| Compound | Symmetry | System | Theory | Volume per atom [Å^3/atom] | experiment |
|---|---|---|---|---|---|
| Au | Cmcm | - | PET-MAD-S 1.6 (machine-learned potential) | 17.8 | Au (Fm-3m): volume 16.88 Å³/atom (293 K, diffraction) |
| Mg2SnSiO6 | C2/m | - | rigid-ion Morse (force field) | 9.9 | - |
| RhZrP | F-43m, No. 216 | - | r²SCAN | 17.6 | - |
| In$_{2}$RhIr | P4/mmm, No. 123 | - | SevenNet-0 (machine-learned potential) | 17.2 | - |
| AuLiH$_{2}$ | R-3m, No. 166 | under uniaxial strain of +3% in the [0001] direction | optB88-vdW | 10.9 | - |
| SnLiKS$_{2}$ | C2/m, No. 12 | external pressure of 1 GPa | HSE | 25.6 | - |
| PdZr$_{6}$Si$_{2}$ | P-62m, No. 189 | - | rSCAN | 19.9 | - |
| SrSc2O4 | Ama2 | - | r²SCAN+rVV10 | 16.7 | - |
| Li$_{4}$OBr$_{2}$ | I4/mmm, No. 139 | under uniaxial strain of +2.25% in the [110] direction | LAK | 15.5 | - |
| HgCd$_{2}$MgTe$_{4}$ | P-42m, No. 111 | - | r²SCAN | 34.9 | - |
| GaIn$_{2}$P$_{2}$Sb | P3m1, No. 156 | - | MS-B86bl | 27.2 | - |
| GaZnNiLa | R3m, No. 160 | - | LDA | 18.6 | - |
| ScKSe$_{2}$ | P-3m1, No. 164 | - | r²SCAN | 26.4 | - |
| Al$_{5}$P$_{2}$As$_{2}$Sb | R3m, No. 160 | - | GFN1-xTB (tight binding) | 22.1 | - |
| SnMo$_{3}$W$_{3}$Ge | R3, No. 146 | - | r²SCAN | 15.9 | - |
| V$_{3}$TiC$_{4}$ | Pmm2, No. 25 | - | r²SCAN-L | 11.8 | - |